Within DFT-r2SCAN, Sr3CuAg2As3 (R32, rhombohedral) (external pressure of 2 GPa) is found to have a calculated band gap of 0.0 eV.

As measured, unstrained ScVO4 (I41/amd) has an optical gap of 3.49 eV (77 K, lowest band of the luminescence excitation spectrum). Within DD-RSH-CAM, scheelite-type scandium vanadate (I4_1/a, tetragonal) (+2% biaxial strain parallel to (110), zero out-of-plane strain) is found to have a calculated band gap of 5.0 eV.